Computed values

When Ga1 Ge1 Sc1 Se4 [I-4m2] (on the lattice of GeScSbSe4) is calculated with DFT (PBEsol), the density of electronic states g(E) within roughly 0.2 eV on either side of the Fermi level is 0.351 states/eV per atom.

We ran DFT-LDA on a sheet of Cl and found that its density of electronic states g(E) within roughly 0.4 eV on either side of the Fermi level is 0.417 states/eV per atom.

We ran DFT (PBE) on As1 Au1 O6 Sn2 [Pmm2] and found that its ρ is 7.352 g/cm³, its nearest-neighbor distance averaged over all atoms is 2.052 Å, its lattice parameter along the a axis is 3.982 Å, its b is 8.440 Å, its c-axis lattice parameter is 4.068 Å and its average distance from the As site to its 4 nearest neighbors is 1.993 Å.

We ran DFT (PBEsol) on B2 N1 P1 [P-4m2] (-0.8% biaxial strain in the (001) plane) and found that its computed smallest direct gap is 0.279 eV.

We ran PBE+D3(BJ) on 1T-PtSe<sub>2</sub> [P-3m1] (-3% uniaxial strain along [1-100], other dimensions held) and found that its nearest-neighbor distance averaged over all atoms is 2.497 Å, its minimum first-shell coordination distance d<sub>min</sub> of Pt is 2.497 Å and its longest Pt–neighbour distance in the first coordination sphere is 2.518 Å.

When cubic perovskite CsSnBr<sub>3</sub> is calculated with DFT (PBE), the frequency of the lowest Γ-point optical mode (negative values denote imaginary frequencies) is -32.32 1/cm.

When Sn2ZrTiO6 [Amm2] is calculated with SevenNet-l3i5 (machine-learned potential), the frequency of the lowest Γ-point optical mode (negative values denote imaginary frequencies) is -116.3 1/cm.

When O3 Si1 Zn1 [Cm] is calculated with DFT (PBEsol), the electron effective mass m* is 0.31 m_0.

When a sheet of As4Se3S3 (+4% uniaxial strain along a shortest lattice vector, other dimensions held) is calculated with MACE-MPA-0 (machine-learned potential), the strain energy is 2.632 meV/atom and the uniaxial stress (tension positive) is 0.391 N/m.

We ran HSE06@PBE on SnSiO4 [C2] and found that its computed smallest direct gap is 4.671 eV.

When Cd1 Pb1 S2 [P3m1] is calculated with DFT-LDA (remark: doubtful), the m<sub>h</sub>* (harmonic average over directions) is 0.625 m_0.

When Al1 Cu4 Ga3 O8 [P-3m1] (+2.4% biaxial strain in the (0001) plane, other dimensions held) is calculated with DFT (PBE), the strain energy is 11.09 meV/atom and the avg. in-plane stress (+ = tension) is 6.666 GPa.

We ran SevenNet-0 (machine-learned potential) on Al1 As2 Ga2 Sb1 [P3m1] and found that its mean atomic volume is 25.5 Å^3/atom.

When AgCd (Pm-3m) is measured, the volume is 18.46 Å³/atom (diffraction). We ran PBEsol+D3(BJ) on β′-AgCd and found that its mean atomic volume is 17.1 Å^3/atom.

We ran PET-OMAD-S (machine-learned potential) on TiSiC2 [P3m1] (P3m1 order with 25% unlike pairs) and found that its mean atomic volume is 11.6 Å^3/atom.

We ran DFT (PBE) on a 2D form of S2 Ti1 (remark: doubtful) and found that its average two-dimensional elastic modulus E<sub>2D</sub> is 72.14 N/m.